First-principles data

When Cd$_5$Zn$_2$Se$_7$ in No. 160 (biaxial ε$_∥$ = +1.5%, (0001) plane) is calculated with PBEsol, the calculated smallest valence-to-conduction band gap at the same k-point is 0.530 eV. We ran AM05 on SnSTe in No. 24 and found that its calculated smallest valence-to-conduction band gap at the same k-point is 0.987 eV. We ran HSE06 on PbZrO$_3$ in No. 167 and found that its calculated smallest valence-to-conduction band gap at the same k-point is 3.826 eV and its median of the optical transition energies is 7.737 eV. When InAlSe$_3$ in No. 36 (under biaxial strain of +3% in the (010) plane, other dimensions fixed) is calculated with HSE06+D3, the calculated smallest valence-to-conduction band gap at the same k-point is 1.896 eV, the strain energy per atom is 16.41 meV/atom and the mean in-plane stress σ$_∥$ (positive = tensile) is 3.241 GPa. When γ-Si$_3$N$_4$ in No. 227 (under biaxial strain of +3% in the (111) plane, other dimensions fixed) is calculated with DD-RSH-CAM, the calculated smallest valence-to-conduction band gap at the same k-point is 4.688 eV and the median of the optical transition energies is 11.85 eV. In the lab, unstrained Si3N4 (cubic spinel, Fd-3m) shows a band gap of 4.8 eV (powder, soft X-ray absorption and emission spectroscopy). We ran HSE06+D3(BJ) on Cu$_2$HfTe$_3$ in No. 11 and found that its calculated smallest valence-to-conduction band gap at the same k-point is 0.458 eV. We ran HSE06 on Sc3B2N5 in I-4m2 and found that its calculated smallest valence-to-conduction band gap at the same k-point is 1.872 eV. We ran r²SCAN on ordered In$_{0.375}$Ga$_{0.625}$P$_{0.75}$As$_{0.25}$ in No. 160 and found that its calculated smallest valence-to-conduction band gap at the same k-point is 0.649 eV.